Computed values

Crystal	Space group	System	observed	Theory	Result
ScTaGe4	F222	+1.6% uniaxial strain along [100], other dimensions held	-	DFT (PBE)	average distance from each atom to its closest neighbor 2.709 Å; smallest first-neighbour distance of scandium 2.717 Å; longest Sc bond length in the first coordination shell 2.988 Å
Ge<sub>2</sub>SnTiO<sub>6</sub>	R3m	-	-	DFT (PBE)	K<sub>0</sub> 111 GPa
InGaAsSb	Pmm2	biaxially strained by -3% in the (001) plane	-	DFT (PBEsol)	strain energy per atom 13.51 meV atom⁻¹; mean in-plane stress σ<sub>∥</sub> (positive = tensile) -2.594 GPa
Ti<sub>3</sub>ZrO<sub>8</sub>	Pm	same cell size and shape as Ti<sub>3</sub>GeO<sub>8</sub>	-	DFT (PBEsol)	calculated bandgap energy 3.1 eV
WPtSe<sub>2</sub>Te<sub>2</sub>	P3m1	-	-	PBE+D3(BJ)	ρ 9.786 g/cm^3; average distance from each atom to its closest neighbor 2.607 Å; lattice constant a 3.466 Å; c-axis lattice parameter 12.92 Å; average Pt-site bond length (6 nearest neighbors) 2.630 Å
HgZnPI	Pmm2	biaxially strained by -2% in the (001) plane	-	DFT-LDA	volume per atom 27 A^3/atom
Ba2BiTaO6	C2/m	-1% biaxial strain in the (001) plane	Ba2BiTaO6 (R-3): band gap = 3.2 eV (film, 40 nm, optical absorption)	PBE0@PBE	calculated bandgap energy 4.1 eV
Mn<sub>2</sub>PAs	Pmn2<sub>1</sub>	biaxially strained by +1.5% in the (001) plane	-	DFT (PBEsol)	spin polarization P close to the Fermi level -43.80 %; largest local spin magnetic moment μ<sub>spin</sub> 1.598 Bohr magnetons; strain energy per atom 4.921 meV atom⁻¹; mean in-plane stress σ<sub>∥</sub> (positive = tensile) 4.113 GPa
copper thiochromite	Fd-3m	I41/amd symmetry prior to optimization	-	DFT (PBEsol)	DOS near E<sub>F</sub> (about ±0.4 eV) 0.414 states/eV per atom; spin polarization P close to the Fermi level 81.55 %; largest local spin magnetic moment μ<sub>spin</sub> 2.645 Bohr magnetons
carborundum	Imm2	-	SiC (hexagonal, P63mc): Young's modulus = 448 GPa; SiC (phase not stated): shear modulus = 181 GPa (ceramic, 99.99% purity)	PET-OMat-S (machine-learned potential)	arithmetic mean of the Voigt and Reuss shear moduli 133.3 GPa; VRH-averaged elastic modulus E 324.0 GPa
TcO2	P21/c	-	-	DFT (PBEsol)	DOS near E<sub>F</sub> (about ±0.4 eV) 0.515 states/eV per atom
SnGeBi<sub>2</sub>Te<sub>5</sub>	R3m	-	-	rev-vdW-DF2	lattice constant a 4.352 Å; c-axis lattice parameter 54.47 Å; ρ 6.956 g/cm^3; average distance from each atom to its closest neighbor 3.031 Å; smallest first-neighbour distance of tellurium 2.880 Å; longest Te bond length in the first coordination shell 3.298 Å